DFT results

| crystal | symmetry | case | lab value | functional | remark | result |
|---|---|---|---|---|---|---|
| orthorhombic InPSTe₂ | Imm2, no. 44 | pressurized to 1 GPa | - | r2SCAN | doubtful | density of states within about 0.2 eV of the Fermi level 0.339 states/eV per atom |
| CuAl2-type AgIn₂ | - | uniaxial [001] strain of +0.75% | unstrained AgIn2 (I4/mcm): volume = 22.17 Å³/atom (diffraction) | PET-MAD-S 1.6 (machine-learned potential) | - | volume 22.6 Å³/atom |
| RuCuF6 | P-31c | - | - | r2SCAN | - | energy of formation -1.92 eV/atom |
| orthorhombic ordered Ga₀.₂₅Al₀.₇₅P₀.₅Sb₀.₅ | Amm2, no. 38 | - | - | LDA | - | theoretical band gap 0.40 eV |
| monoclinic Pd₃Si₄ | C2/m, no. 12 | - | - | SevenNet-0 (machine-learned potential) | - | energy of formation -0.37 eV/atom |
| rhombohedral ordered Sc₂Cd₀.₅Zn₀.₅Cu | R3̄m, no. 166 | (0001)-plane biaxial strain: -1.5% | - | r2SCAN+D3(BJ)-ATM | - | density of states within about 0.2 eV of the Fermi level 0.703 states/eV per atom; energy relative to the unstrained cell 4.970 meV/atom; mean in-plane stress, positive in tension -2.985 GPa |
| tetragonal AlMnPd₆ | P4/mmm, no. 123 | - | - | r2SCAN | - | density of states within about 0.2 eV of the Fermi level 0.785 states/eV per atom; spin polarisation near the Fermi level -11.44 %; shear modulus (Hill average) 41.18 GPa; Young's modulus (Hill average) 114.3 GPa; elastic constant C11 257.6 GPa; elastic constant C12 96.53 GPa |
| Ba3SrNi2Sb2O12 | P-4m2 | on the lattice of Ba3SrNi2Bi2O12 | - | PBEsol | - | net moment 0.01 μB/atom |